DFT results

Compound, Space group, System, measured, Functional, Result
trigonal YCuS2 (11-20), "P3m1, trigonal", d_slab = 7.7 Å, -, MS1, calculated smallest direct gap 2.039 eV
monoclinic KAuCl2 (100), "C2/m, monoclinic", d_slab = 16.3 Å, -, DFT-r2SCAN, calculated smallest direct gap 4.077 eV
rhombohedral Li2SrAg2P2 (10-11), "R-3m, rhombohedral", d_slab = 11.0 Å, -, DFT-HSE06, calculated smallest direct gap 0.882 eV
trigonal RaGaAs, "P3m1, trigonal", -, -, DFT-HSE06, calculated smallest direct gap 0.914 eV; hole eff. mass (directional harmonic avg.) 0.259 m_0
Pb2SeTe, Pmn21, "(100) surface, 4.5 Å film", "bulk PbSe0.5Te0.5 (alloy, Fm-3m): band gap 0.3 eV (300 K, optical gap)", DFT-HSE06, calculated smallest direct gap 1.900 eV
MnAlSi, Pnma, -, -, DFT-HSE06, calculated smallest direct gap 2.253 eV
monoclinic AcCN2F, "P21/m, monoclinic", -, -, DFT-PBEsol, calculated smallest direct gap 3.624 eV
triclinic ScSeS (100), "P-1, triclinic", d_slab = 7.4 Å, -, DFT-HSE06, calculated smallest direct gap 1.445 eV
Y2HfO5, Cmcm, "(001) surface, 16.1 Å film", -, DFT-r2SCAN, calculated smallest direct gap 3.768 eV
δ-LiAlO2 (110), -, d_slab = 8.2 Å, -, DFT-PBEsol, calculated smallest direct gap 3.716 eV
monoclinic B5As3Sb2 (100), "C2, monoclinic", d_slab = 15.7 Å, -, HISS, calculated smallest direct gap 1.058 eV
monoclinic CaAl2O4 (010), "P21/m, monoclinic", d_slab = 3.8 Å, -, DFT-HSE06, calculated smallest direct gap 5.237 eV